Computed values

(PH2Cl)(PCl3)(POCl3)·H2O in P1 by r2SCAN+D4 -> position of the strongest Raman peak above 50 cm⁻¹ 483 cm⁻¹, Raman scattering efficiency of the strongest peak above 50 cm⁻¹ 86.1 10⁻⁹ per cm and steradian, total Raman dS/dΩ (non-LO modes with ω > 50 cm⁻¹) 826.6 10⁻⁹ per cm and steradian, contribution of the strongest Raman mode to the total peak area above 50 cm⁻¹ (without longitudinal optical modes) 10 %, maximum zone-center phonon frequency without the nonanalytic correction 3572 cm⁻¹
NaOH·4H2O in Imm2 by r2SCAN+rVV10 -> position of the strongest Raman peak above 50 cm⁻¹ 2784 cm⁻¹, Raman scattering efficiency of the strongest peak above 50 cm⁻¹ 30.0 10⁻⁹ per cm and steradian, total Raman dS/dΩ (non-LO modes with ω > 50 cm⁻¹) 166.3 10⁻⁹ per cm and steradian, contribution of the strongest Raman mode to the total peak area above 50 cm⁻¹ (without longitudinal optical modes) 18 %, maximum zone-center phonon frequency without the nonanalytic correction 3813 cm⁻¹
KBe2(BO3)F2 in R32 by r2SCAN+rVV10 -> position of the strongest Raman peak above 50 cm⁻¹ 348 cm⁻¹, Raman scattering efficiency of the strongest peak above 50 cm⁻¹ 7.6 10⁻⁹ per cm and steradian, total Raman dS/dΩ (non-LO modes with ω > 50 cm⁻¹) 21.3 10⁻⁹ per cm and steradian, area of the most intense Raman band as a percentage of the total spectral area 36 %, maximum zone-center phonon frequency without the nonanalytic correction 1312 cm⁻¹
LiCu(CN)2 in R-3m by DFT-r2SCAN -> position of the strongest Raman peak above 50 cm⁻¹ 2225 cm⁻¹, Raman scattering efficiency of the strongest peak above 50 cm⁻¹ 443.9 10⁻⁹ per cm and steradian, total Raman dS/dΩ (non-LO modes with ω > 50 cm⁻¹) 603.9 10⁻⁹ per cm and steradian, contribution of the strongest Raman mode to the total peak area above 50 cm⁻¹ (without longitudinal optical modes) 74 %, maximum zone-center phonon frequency without the nonanalytic correction 2225 cm⁻¹
cubic NO2 in Im-3 by r2SCAN+D4 -> position of the strongest Raman peak above 50 cm⁻¹ 85 cm⁻¹, Raman scattering efficiency of the strongest peak above 50 cm⁻¹ 716.6 10⁻⁹ per cm and steradian, total Raman dS/dΩ (non-LO modes with ω > 50 cm⁻¹) 1769.4 10⁻⁹ per cm and steradian, contribution of the strongest Raman mode to the total peak area above 50 cm⁻¹ (without longitudinal optical modes) 41 %, maximum zone-center phonon frequency without the nonanalytic correction 1798 cm⁻¹; vs measured: highest zone-centre phonon = 1724 cm⁻¹ (Raman)
NdTcB2O8 in P-1 by r2SCAN+rVV10 (remark: with a line 100% as strong at 917 cm⁻¹) -> position of the strongest Raman peak above 50 cm⁻¹ 1007 cm⁻¹
CH3PCl3 in P1 by r2SCAN+D4 -> position of the strongest Raman peak above 50 cm⁻¹ 330 cm⁻¹, Raman scattering efficiency of the strongest peak above 50 cm⁻¹ 200.0 10⁻⁹ per cm and steradian, total Raman dS/dΩ (non-LO modes with ω > 50 cm⁻¹) 1361.9 10⁻⁹ per cm and steradian, contribution of the strongest Raman mode to the total peak area above 50 cm⁻¹ (without longitudinal optical modes) 15 %, maximum zone-center phonon frequency without the nonanalytic correction 3140 cm⁻¹
CrO3 in Ama2 by DFT-r2SCAN -> position of the strongest Raman peak above 50 cm⁻¹ 1070 cm⁻¹, Raman scattering efficiency of the strongest peak above 50 cm⁻¹ 454.6 10⁻⁹ per cm and steradian, total Raman dS/dΩ (non-LO modes with ω > 50 cm⁻¹) 1897.3 10⁻⁹ per cm and steradian, contribution of the strongest Raman mode to the total peak area above 50 cm⁻¹ (without longitudinal optical modes) 24 %, maximum zone-center phonon frequency without the nonanalytic correction 1070 cm⁻¹
(BrCl)(ICl) in Aem2 by r2SCAN+D4 -> position of the strongest Raman peak above 50 cm⁻¹ 281 cm⁻¹, Raman scattering efficiency of the strongest peak above 50 cm⁻¹ 18639.4 10⁻⁹ per cm and steradian, total Raman dS/dΩ (non-LO modes with ω > 50 cm⁻¹) 47460.9 10⁻⁹ per cm and steradian, contribution of the strongest Raman mode to the total peak area above 50 cm⁻¹ (without longitudinal optical modes) 39 %, maximum zone-center phonon frequency without the nonanalytic correction 359 cm⁻¹
SbIBr2Cl8 in P-1 by r2SCAN+D4 -> position of the strongest Raman peak above 50 cm⁻¹ 351 cm⁻¹, Raman scattering efficiency of the strongest peak above 50 cm⁻¹ 6891.6 10⁻⁹ per cm and steradian, total Raman dS/dΩ (non-LO modes with ω > 50 cm⁻¹) 15643.2 10⁻⁹ per cm and steradian, contribution of the strongest Raman mode to the total peak area above 50 cm⁻¹ (without longitudinal optical modes) 44 %, maximum zone-center phonon frequency without the nonanalytic correction 356 cm⁻¹